Computed values

Task: estimate the r2SCAN+DMFT at 600 K result for MoN9 (I4/m) (double counting: following, bands: r2scan, kelvin: 600).
Answer: magnetic ions' share of the states at the poorer edge of the gap by DMFT, taken as 0 if there is no gap or a wide band sets it 0.00 %

Q: What does r2SCAN+rVV10 give for CuAuO(SeO₃) (P1̄)?
A: The volume is 14 Å³ per atom.

Task: estimate the r2SCAN+rVV10 result for Y₂Sc₂ZrP₃ (P1̄).
Answer: magnetic moment 0.0 μB per atom

Task: estimate the r2SCAN result for RbSc₃In₃(NO₂)F₂₀ (P1̄).
Answer: shear modulus 19 GPa and Young's modulus 43 GPa

Task: estimate the r2SCAN result for Ga₂AlB₃ (P1̄).
Answer: volume 12 Å³ per atom

Q: What does r2SCAN+rVV10 give for PtMoS₄ (P312)?
A: The volume is 19 Å³ per atom.

As measured, Ga0.9Fe2.1O4 (Fd-3m) has a saturation moment per atom of 0.4371 μB (nanostructure, 4.2 K, magnetometry extrapolated to infinite field).
Task: estimate the r2SCAN+U result for Fe21Ga9O40 (C2) (remark: the magnetic order is undecided).
Answer: largest atomic moment 4.00 μB, magnetisation 1.33 T and lead of parallel spins over the best other order -29 meV per magnetic atom

Q: What does r2SCAN give for Ca₂TiReO₆ (2 1 1̄) (P2₁/c)?
A: The surface energy is 1.5 J/m².

Task: estimate the r2SCAN+rVV10 result for Y₂NbS₅ (P3̄).
Answer: largest atomic moment 0.34 μB, magnetisation 0.01 T, size of the spin polarisation at Fermi level 47 % and lead of parallel spins over the best other order -6 meV per magnetic atom

Q: What does r2SCAN give for BaZrNbSe₅ (P1̄)?
A: The volume is 28 Å³ per atom.

Task: estimate the PBEsol result for MgCr₂C (P6₃/mmc).
Answer: formation energy 0.0 eV per atom

Q: What does PBEsol give for Nb₄Mn₆NiBe (011̄2) (P3̄m1) (NSP calculation)?
A: The work function is 4.2 eV.

Task: estimate the r2SCAN result for KBa₂RuNb₂O₉ (101̄0) (P3̄m1).
Answer: work function 3.8 eV

Task: estimate the r2SCAN+rVV10 result for ZnAlPO (P2) (NSP calculation).
Answer: formation energy -1.5 eV per atom

Task: estimate the r2SCAN result for Ti₅Ge (P2₁/m).
Answer: density 5.23 g/cm³, energy above competing phases 46 meV/atom, cohesive energy 4.84 eV/atom and states at Fermi level 0.60 per eV per atom

Task: estimate the r2SCAN result for Ba₁₀Mo₁₀O₂₉ (P4/m).
Answer: formation energy -2.6 eV per atom

Q: What does r2SCAN give for La₄SbO₄I (0 0 1) (C2/m)?
A: The ionization energy is 3.0 eV.

Task: estimate the r2SCAN result for BaFeNiP₂ (I4̄m2).
Answer: largest atomic moment 2.31 μB, magnetisation 0.00 T, size of the spin polarisation at Fermi level 0.00 % and lead of parallel spins over the best other order -216 meV per magnetic atom

Q: What does r2SCAN+rVV10 give for CuBi₃ (Cmce)?
A: The volume is 28 Å³ per atom.

Measurements on SnO2 (tetragonal, P42/mnm) find a formation enthalpy of -580.7 kJ/mol (298 K).
Q: What does r2SCAN+U give for SnO2 (I-42d)?
A: The formation energy is -1.5 eV per atom.

Task: estimate the PBEsol result for BaFe₄As₄ (P4/mmm).
Answer: shear modulus 37 GPa and Young's modulus 97 GPa

Task: estimate the r2SCAN result for GdCu3O3 (P-4).
Answer: calculated least direct gap 0.85 eV

Q: What does r2SCAN+rVV10 give for Hf₂S₅ (P2₁/m)?
A: The density is 5.74 g/cm³, the energy above competing phases is 4 meV/atom and the cohesive energy is 5.67 eV/atom.

Q: What does PBEsol give for Cu₂AuSn (Pmmn)?
A: The density is 11.92 g/cm³, the energy above competing phases is 55 meV/atom and the states at Fermi level is 0.25 per eV per atom.